Computed values

Measurements on unstrained SnS2 (CdI2 type, berndtite, P-3m1) find a band gap of 2.2 eV. Within HSE06@PBE, 2H-SnS₂ (-2.25% strain along [11̄00], no Poisson relaxation) (remark: doubtful: the step to a band edge, which was taken from another method's bands, may not hold here) is found to have a theoretical Eg of 1.93 eV.
Within GGA-PBEsol, fluorite-type TiH₂ (external pressure of 4 GPa) (remark: without LO-TO splitting) is found to have a highest phonon wavenumber at q = 0 (without LO–TO splitting) of 1344 cm-1.
Within r²SCAN, NaN₃ [R3̄m, #166] ((0001) plane strained biaxially by +1.6%, remaining dimensions unchanged) is found to have a mean distance to the closest neighbouring atom of 1.512 Å, a shortest center-to-vertex distance in the Na coordination polyhedron of 2.508 Å and a longest Na–neighbour distance in the first coordination sphere of 2.508 Å.
Measurements on CdAs2 (tetragonal, I4122) at ambient pressure find a = 7.954, c = 4.678 Å (300 K) and a density of 5.88 g/cm³. CdAs₂ [I4₁22, #98] (external pressure of 1 GPa) was studied in GGA-PBEsol, where its unit-cell edge length a equals 7.882 Å, its c lattice constant equals 4.662 Å, its theoretical density equals 6.014 g/cc, its mean distance to the closest neighbouring atom equals 2.524 Å, its shortest center-to-vertex distance in the Cd coordination polyhedron equals 2.672 Å and its longest Cd–neighbour distance in the first coordination sphere equals 2.672 Å.
When TiSi2 (face-centred orthorhombic, Fddd) is measured, the band gap is 0 eV (a metal, no gap). Within GGA-PBE, TiSi₂ [I4/mcm, #140] is found to have a theoretical Eg of 0.00 eV.
Experiment gives CdS (P63mc) a band gap of 2.42 eV (hexagonal). Within PBE+D3(BJ), greenockite (CdS) is found to have a theoretical Eg (direct) of 1.188 eV.
TiIr₂W [P4/mmm, #123] was studied in GGA-PBEsol, where its atomic volume equals 14.7 Å^3/atom.
As measured, ZnLa (Pm-3m) at ambient pressure has a volume of 26.37 Å³/atom (diffraction). Within GGA-PBEsol, ZnLa [Pm3̄m, #221] (external pressure of 2 GPa) is found to have an atomic volume of 24.2 Å^3/atom.
Within PET-OMAD-S (machine-learned potential), ScHfN₂ [P4/mmm, #123] is found to have a bulk modulus of 226 GPa.
GaAl2P2As [I-4m2] was studied in SCAN, where its second-order elastic constant C13 equals 62.54 GPa, its second-order elastic constant C33 equals 136.2 GPa, its second-order elastic constant C44 equals 66.44 GPa, its ν (Hill average) equals 0.248, its calculated Vickers hardness (empirical relation) equals 7.918 GPa and its speed of sound (longitudinal, polycrystalline) equals 6.772 km s⁻¹.
Within GGA-PBEsol, ScInN2 [P-4m2] (+2% biaxial strain in the (001) plane, other dimensions held) is found to have a theoretical Eg of 1.16 eV.
Experimentally, unstrained LaH2 (Fm-3m) has a density of 5120 kg/m³. fluorite-type LaH₂ [Fm3̄m, #225] (+3% isotropic strain within the (001) plane) was studied in GGA-PBEsol, where its theoretical density equals 5.222 g/cc, its mean distance to the closest neighbouring atom equals 2.444 Å, its shortest center-to-vertex distance in the La coordination polyhedron equals 2.444 Å, its longest La–neighbour distance in the first coordination sphere equals 2.444 Å and its out-of-plane strain ε⊥ for the (001) orientation equals -3.561 %.
Al₂InBN₄ [P4̄2m, #111] (under uniaxial strain of -2% in the [001] direction) was studied in GGA-PBEsol, where its atomic volume equals 10.1 Å^3/atom.
Within PET-OMAD-S (machine-learned potential), ordered Zr₀.₅Hf₀.₅NbN₂ [P6̄m2, #187] is found to have a frequency of the lowest Γ-point optical mode (negative values denote imaginary frequencies) of 98.18 cm-1.
SiSe2 [P41212] was studied in GGA-PBE, where its directionally averaged hole effective mass (harmonic mean) equals 0.611 m0.
WC-type TaN was studied in LDA, where its density of electronic states g(E) within roughly 0.4 eV on either side of the Fermi level equals 0.062 states/eV per atom.